| crystal | space group | system | expt. | functional | calculated E_g^dir [eV] |
|---|---|---|---|---|---|
| anatase-type zirconium dioxide | I4₁/amd | - | ZrO2 (monoclinic, P21/c): smallest direct gap 5.3 eV (electron energy loss spectroscopy) | HSE06@PBE | 6.128 |
| In₅GaN₆ | P3m1 | under uniaxial strain of -0.5% in the [0001] direction | - | hybrid DFT (HSE06) | 0.759 |